Computed values

| Crystal | Symmetry | Functional | Average volume per atom [Å³ per atom] | experimental value |
|---|---|---|---|---|
| ferroelectric perovskite cadmium metatitanate | Pna2_1 | r²SCAN | 11.0 | volume 11.03 Å³/atom (diffraction) |
| ErNiSn | P6_3mc | r²SCAN | 20.1 | ErNiSn (Pnma): volume 19.88 Å³/atom (diffraction) |
| Zr2Nb3Si4 | P21/c | r²SCAN | 16.7 | - |
| Ba7Ca8Zn(O2)16 | P1 | PBE0 | 14.6 | - |
| neodymium orthotantalate (NdTaO4) | P2 | r²SCAN | 13.9 | NdTaO4 (C2/c): volume 13.06 Å³/atom (diffraction) |
| CdCoS2 | I-42d | r2SCAN+rVV10 | 21.1 | - |
| CuAl2PN4 | Pmn2_1 | r²SCAN | 10.0 | - |
| Sr8O7 | P4/mmm | r2SCAN+rVV10 | 18.6 | - |
| BeSiAs2 | P-4m2 | r²SCAN | 18.9 | - |
| Hf2Sn2N | P-3m1 | r²SCAN | 20.2 | - |
| NbRh5Se | P4/mmm | r²SCAN | 15.1 | - |
| Zr16Co2As17 | P-3m1 | r²SCAN | 19.8 | - |